Calculated properties

* Hf2ZrNbO8 (P-4m2), +2.4% (001) biaxial strain: DFT (PBEsol) volume 11.2 Å³/atom
* AlB3N2P2 (P3m1): r2SCAN+rVV10 density of states within about 0.2 eV of the Fermi level 0.153 states/eV per atom
* Mg4Zn3O7 (R3m), +1% (0001) biaxial strain: DFT (PBEsol) volume 9.6 Å³/atom
* calcite-type GaBO3 (R-3c), +3% (10-10) biaxial strain: DFT-LDA mean electron effective mass 0.56 m_e
* InGa3O6 (Cm), uniaxial strain ε = -3% along [100]: vdW-DF2 volume 12.6 Å³/atom
* CdCoO2 (Pmmm): vdW-DF-C09 density of states within about 0.4 eV of the Fermi level 0.868 states/eV per atom, largest spin moment on one atom 2.435 μB
* PbHf3Se8 (Cmmm), uniaxial strain ε = +1.5% along [010]: DFT (PBEsol) density of states within about 0.4 eV of the Fermi level 0.434 states/eV per atom, energy relative to the unstrained cell 1.815 meV/atom, uniaxial stress, positive in tension 1.461 GPa
* Ag2CuPb (Pmn21), at the lattice parameters of Ag2CuSn: DFT (r2SCAN) mean distance to the nearest neighbour 2.787 Å, mean distance from the Pb site to its 12 nearest neighbours 2.923 Å
* rhombohedral GeTe: rVV10 lattice constant a 4.271 Å, lattice constant c 11.15 Å, density 5.663 g/cm³, mean distance to the nearest neighbour 2.873 Å, shortest distance from Ge to another atom 2.873 Å; vs experiment: a = 4.163 Å (powder X-ray diffraction), density = 6.14 g/cm³
* Ga3Al3P4As2 (Pmm2): DFT (r2SCAN) mean electron effective mass 0.36 m_e
* Sc2InN3 (I4/mmm): DFT (PBE) elastic constant C33 300.8 GPa, elastic constant C44 133.5 GPa, Poisson's ratio (Hill average) 0.227, longitudinal speed of sound in a polycrystal 7.827 km/s, transverse speed of sound in a polycrystal 4.650 km/s, elastic Debye temperature 668.2 K
* In2GaAlO6 (P-6m2), +1% (11-20) biaxial strain: DFT (PBEsol) strain normal to the (11-20) plane -0.965 %
* Hf2ZrCr2N5 (R3m), +0.5% (0001) biaxial strain: MACE-MPA-0 (machine-learned potential) volume 10.7 Å³/atom
* SnSiO3 (Pm-3m): DFT (r2SCAN) calculated band gap 1.62 eV
* BaPbPdO3 (Imm2), under 2.5 GPa pressure: PET-OMat-S (machine-learned potential) volume 16.7 Å³/atom
* Cd4SnSiO8 (I-4), uniaxial strain ε = -0.75% along [001]: DFT (PBEsol) lattice constant a 7.657 Å, lattice constant c 6.905 Å, density 5.943 g/cm³, mean distance to the nearest neighbour 1.917 Å, shortest distance from Si to its first shell of neighbours 1.657 Å, longest distance from Si to its first shell of neighbours 1.657 Å
* Cu3SbS4 (I-43m): LAK volume 19.5 Å³/atom; vs experiment: Cu3SbS4 (I-42m): volume = 19.55 Å³/atom (diffraction)
* PtPd4 (R-3m), uniaxial strain ε = +2% along [0001]: EAM (force field) volume 14.8 Å³/atom
* Al3GaN4 (P3m1): GLLB-SC calculated smallest direct gap 4.964 eV; vs experiment: Al0.75Ga0.25N (alloy, wurtzite, P63mc): band gap = 5.25 eV (film, 300 K, deep-UV photoluminescence)
* PtSSe, sheet: DFT (r2SCAN) mean distance to the nearest neighbour 2.466 Å, height between the outermost atoms 2.909 Å, lattice constant a 3.502 Å, mean distance from the Pt site to its 6 nearest neighbours 2.493 Å
* K3CoTi7O17 (Cm): PBE+U volume 12.9 Å³/atom
* Ge2Sb2Te5 (Cm), ε = +3% along [001], all other strain components zero: DFT (r2SCAN) mean distance to the nearest neighbour 2.817 Å, shortest distance from Te to its first shell of neighbours 2.704 Å, longest distance from Te to its first shell of neighbours 3.524 Å
* orthorhombic MnNiGe (Pnma), +2.4% uniaxial strain along [010]: optB88-vdW net magnetic moment 0.98 μB/atom
* ZrZn3 (I4/mmm): DFT (PBEsol) density of states within about 0.2 eV of the Fermi level 0.363 states/eV per atom